First-principles data

| compound | space group | system | theory | cell volume per atom [A^3/atom] | measured |
|---|---|---|---|---|---|
| Cd1 Cu2 Sn1 Te4 | P1 | - | r²SCAN | 30.4 | - |
| Cd1 Co2 Fe1 | P4/mmm | - | PBEsol | 12.7 | - |
| Ca1 Rh1 Se3 | Cmcm | ε_biax = -1% in the (001) plane | r²SCAN | 20.7 | - |
| MgCd3S2Se2 | R3m | - | r²SCAN | 26.4 | - |
| Ba1 O6 Sr1 Ti2 | P4/mmm | ε_biax = +0.8% in the (001) plane | PBEsol | 12.3 | - |
| B2 Ni2 Y1 | Fddd | under uniaxial strain of +1% in the [001] direction | r²SCAN | 12.3 | - |
| C1 I1 N1 | R3m | - | HSE06+D3 | 28.2 | - |
| In1 Nb6 Ti1 | Amm2 | - | r²SCAN | 18.3 | - |
| V4TiC5 | R-3m | - | r²SCAN | 9.1 | - |
| In1 Ir1 Rh6 | P4/mmm | under uniaxial strain of +3% in the [001] direction | PET-OMAD-S (machine-learned potential) | 14.4 | - |
| Cu1 Pd1 Zr2 | P4/mmm | under uniaxial strain of +1% in the [110] direction | PBEsol | 17.5 | - |
| Ag2 Al1 Cu2 Ga2 In1 Se4 Te4 | C2 | - | PBEsol | 26.2 | - |
| NiSi2 | Fm-3m | +0.75% biaxial strain in the (001) plane | r²SCAN | 13.0 | unstrained NiSi2 (Fm-3m): volume 13.17 Å³/atom (diffraction) |
| Xe | P63/mmc | - | LDA | 49.3 | - |
| BaCu2SnGe | I4mm | +1.2% biaxial strain in the (001) plane | HSE06 | 22.5 | - |
| As3 Be4 Rb1 | P4/mmm | - | PBEsol | 17.6 | - |
| Cu1 Fe1 Pd3 | Cmcm | - | PBEsol | 13.5 | - |
| Cd3 Hg2 Te6 Zn1 | Cm | - | r²SCAN | 34.2 | - |
| O4 V1 W1 | I4_1md | under uniaxial strain of -1.5% in the [100] direction | MACE-MPA-0 (machine-learned potential) | 11.4 | - |
| Ag2 Be1 Hf1 S4 | I-42m | - | r²SCAN | 21.2 | - |
| Co2 Ni1 Pt2 | Imm2 | - | CHGNet 0.3.0 (machine-learned potential) | 12.9 | - |
| Au2 P1 Rb1 Se4 | I222 | ε_biax = +2.25% in the (001) plane | PET-MAD-S 1.6 (machine-learned potential) | 30.0 | - |
| Al6 N2 P3 Sb1 | Pm | - | MACE-MPA-0 (machine-learned potential) | 17.7 | - |
| Cd1 Ge1 O3 | R-3c | - | MACE-MPA-0 (machine-learned potential) | 10.8 | Cd1 Ge1 O3 (C2/c): volume 12.98 Å³/atom (diffraction) |
| Bi2 I1 In1 S4 | C2/m | - | PBEsol | 26.5 | - |
| Hf3Pt2NiSi3 | P3m1 | - | SCAN | 17.3 | - |
| Co5 Fe1 Ga2 | I4/mmm | under uniaxial strain of -1% in the [100] direction | SevenNet-0 (machine-learned potential) | 11.6 | - |
| Ga1 In2 N3 | Amm2 | - | PBEsol | 13.6 | - |
| Ag1 Cs3 Ge4 | Pmmn | - | LDA | 33.1 | - |
| Ba1 Co1 Ga6 | P4/mmm | under 15 GPa | PBEsol | 16.4 | - |
| I3 Ir1 | R-3 | - | rVV10 | 33.3 | - |
| Ge4 La3 Pd2 | C2/m | under uniaxial strain of +0.5% in the [010] direction | r²SCAN | 23.3 | - |